First-principles data

Ba$_{2}$Ni$_{3}$As$_{2}$P$_{2}$ [Ibam, No. 72] | GGA-PBE | lattice constant a: 9.689 Å | length of lattice vector b: 12.41 Å | lattice parameter c: 6.028 Å
ZrTiN2 [P4/mmm], at 6 GPa | r²SCAN | DOS near E$_{F}$ (about ±0.2 eV): 0.407 states/eV per atom | average band velocity magnitude at E$_{F}$: 7.414 10⁵ m/s
B1 RbBr | GGA-PBE | ΔE$_{f}$: -2.0 eV/atom [observed: formation enthalpy -389 kJ/mol (298 K)]
TaO$_{2}$ [I4$_{1}$/amd, No. 141] | SevenNet-l3i5 (machine-learned potential) | average volume per atom: 12 Å3/atom [observed: TaO2 (I41/a): volume 11.31 Å³/atom (diffraction)]
calcium-ferrite-type CaCo$_{2}$O$_{4}$, -0.5% uniaxial strain along [100] | HSE | calculated E$_{g}$ (direct): 3.489 eV
YScAl2N4 [Pmm2] | PW91 | directionally averaged hole effective mass (harmonic mean): 0.427 m_e
TaSnS2Te2 [P-6m2] | DFT-LDA | DOS near E$_{F}$ (about ±0.2 eV): 0.578 states/eV per atom
Mg2PBr [P3m1] | HSE | calculated E$_{g}$: 2.6 eV
Li4TaBiNb2O12 [R3], -1.5% uniaxial strain along [0001] | r2SCAN+D3(BJ) | strain energy: 1.608 meV per atom | σ (uniaxial, tension positive): -3.215 GPa
K2BaCo2F8 [R-3m] | PBE+U | average volume per atom: 18 Å3/atom
In2AlSb3 [P3m1], +2% uniaxial strain along [11-20] | DFT-LDA | average transverse strain: -0.558 %
In$_{3}$GaSe$_{4}$ [P3m1, No. 156], +2% uniaxial strain along [11-20], other dimensions held | HSE06@PBE | calculated E$_{g}$ (direct): 0.809 eV
Sn4ZrGe5 [R3m] | MACE-MPA-0 (machine-learned potential) | average volume per atom: 29 Å3/atom
NbSnSi4Ge6 [#21] | SevenNet-l3i5 (machine-learned potential) (remark: without LO-TO splitting) | highest-frequency Γ mode without LO–TO splitting: 365 cm^-1
CeC$_{3}$O$_{6}$H$_{3}$ [R3m, No. 160] | PET-OMat-S (machine-learned potential) | average volume per atom: 11 Å3/atom [observed: volume 10.49 Å³/atom (296 K, diffraction)]
LiBiO$_{3}$ [R$\bar{3}$, No. 148] | GW (G0W0@PBE) | calculated E$_{g}$ (direct): 2.365 eV [observed: LiBiO3 (Pccn): optical gap 1.8 eV (diffuse reflectance)]
LiRh2As [Fm-3m] | optB88-vdW | lowest optical phonon frequency at Γ (imaginary shown as negative): 156.6 cm^-1
TaNb2VN4 [R3m], at 1.5 GPa | SCAN | DOS near E$_{F}$ (about ±0.2 eV): 0.587 states/eV per atom
Sc2InGaO6 [P-6m2] | SevenNet-l3i5 (machine-learned potential) | average volume per atom: 12 Å3/atom
cubic SrSnO$_{3}$ | MACE-MPA-0 (machine-learned potential) | ΔE$_{f}$: -2.3 eV/atom
MnCo2NiAl4 [Pmmm], P4/mmm order | GGA-PBEsol | average volume per atom: 12 Å3/atom
PtNiAl$_{2}$ [P2$_{1}$, No. 4], +0.8% biaxial strain in the (010) plane | SCAN | average volume per atom: 13 Å3/atom
Cd$_{3}$HgZn$_{2}$S$_{6}$ [Cm, No. 8], +2.4% uniaxial strain along [100] | HSE06@PBE | calculated E$_{g}$ (direct): 1.812 eV
InGaAs$_{2}$ [R$\bar{3}$m, No. 166] | PET-OMAD-S (machine-learned potential) | average volume per atom: 21 Å3/atom
Sr$_{2}$Mn$_{2}$O$_{5}$ [Pbam, No. 55], spins ferromagnetic | PBE0 | maximum atom-resolved spin moment: 3.670 Bohr magnetons [observed: Sr2Mn2O5 (Pbam): ordered moment 3.44 μB (for Mn, 20 K, neutron powder diffraction)]
NiSc [Pm-3m], +1.5% biaxial strain in the (001) plane | GGA-PBEsol (remark: doubtful: the k-mesh, or the interpolation on it, may be too coarse) | DOS near E$_{F}$ (about ±0.2 eV): 0.658 states/eV per atom
LuAlHfO$_{5}$ [Amm2, No. 38] | r²SCAN | m$_{e}$*: 0.56 m_e
Ti2PbCN2 [P3m1] | MACE-MPA-0 (machine-learned potential) | K$_{0}$: 118 GPa
GeO$_{2}$ [Pa$\bar{3}$, No. 205], at 12 GPa | PBE0@PBE | calculated E$_{g}$: 4.1 eV [observed: GeO2 (amorphous) at ambient pressure: optical gap 5.63 eV]
Ga6P2AsSb3 [Pm], -2.4% biaxial strain in the (001) plane | r²SCAN | strain energy: 13.90 meV per atom | ⟨σ$_{∥}$⟩ (tension positive): -3.865 GPa
Co$_{3}$PtSi$_{4}$ [R3, No. 146], +3.6% shear strain between [0001] and [1-100] | MACE-MPA-0 (machine-learned potential) | strain energy: 3.556 meV per atom | shear stress: 2.721 GPa
Sr2Ga3Al5 [P2], -2.4% uniaxial strain along [001] | GGA-PBEsol | DOS near E$_{F}$ (about ±0.2 eV): 0.226 states/eV per atom | strain energy: 3.789 meV per atom | σ (uniaxial, tension positive): -2.397 GPa